Simulation summary

crystal; space group; system; measured; functional; result
Sr2SnTiO6 (strontium tin titanium oxide); P4/mmm; 12 GPa; -; DFT-PBEsol; "lattice constant a 5.510 Å; lattice constant c 3.911 Å; density 6.123 g/cm³; mean distance to the nearest neighbour 2.087 Å; mean distance from the Sn site to its 6 nearest neighbours 1.983 Å"
rhombohedral perovskite LaCrO3; -; -; "a = 5.53, c = 13.354 Å (diffraction); LaCrO3 (perovskite, Pnma): density = 6.74 g/cm³"; DFT-PBE; "lattice constant a 5.551 Å; lattice constant c 13.30 Å; density 6.704 g/cm³; mean distance to the nearest neighbour 2.069 Å"